First-principles data

| Formula | Space group | System | experimental value | Method | Remark | Result |
|---|---|---|---|---|---|---|
| cubic GeTe | F-43m | - | GeTe (R3m): density 6.14 g/cm³ | HSEsol | - | mass per unit volume 4.53 g/cm³ |
| tetragonal Ni5Rh4 | I4/mmm | - | - | DFT-r2SCAN | - | mass per unit volume 10.63 g/cm³; signed distance to the hull of all other phases (positive above) 29 meV atom⁻¹; cohesive energy of the solid 4.98 eV per atom; D(E_F) 0.90 per eV per atom |
| monoclinic Sc2Ti3O9 | C2/m | - | - | G0W0@r²SCAN | - | calculated difference between the direct and fundamental G0W0 band gaps without excitonic effects 0.13 eV |
| hexagonal MoS2 | P6_3/mmc | - | formation enthalpy -275 kJ/mol (298 K) | DFT-r2SCAN | - | formation energy -0.98 eV per atom |
| Y2Ir2Ge | Immm | - | - | DFT-r2SCAN | - | shear modulus 43 GPa; Young's modulus 117 GPa |
| NbRhP | Pnma | (110) surface | - | DFT-r2SCAN | - | surface energy σ 1.98 J m-2 |
| tetragonal ThOS | P4/nmm | - | band gap 2.22 eV (single crystal, single-crystal optical absorption) | DFT-r2SCAN | - | calculated band-gap energy 1.53 eV |
| tetragonal Hf2Ni | I4/mcm | - | - | DFT-r2SCAN | - | bulk modulus B_0 139 GPa |
| 2H-AgAlO2 | - | - | - | DFT-r2SCAN | - | shear modulus 64 GPa; Young's modulus 171 GPa |
| gamma-Ni31Si12 | - | - | formation enthalpy -1850 kJ/mol | DFT-PBEsol | - | formation energy -0.55 eV per atom |
| Na2BaTa2O7 | I4/mmm | - | - | DFT-HSE06 | - | calculated band-gap energy 3.56 eV |
| cubic MgZr3N | Pm-3m | (100) surface plane | - | DFT-r2SCAN | on the Zr2N side of (100), next to Zr | energy of dissociatively adsorbed H2O with adjacent fragments, using the r²SCAN functional -2.75 eV |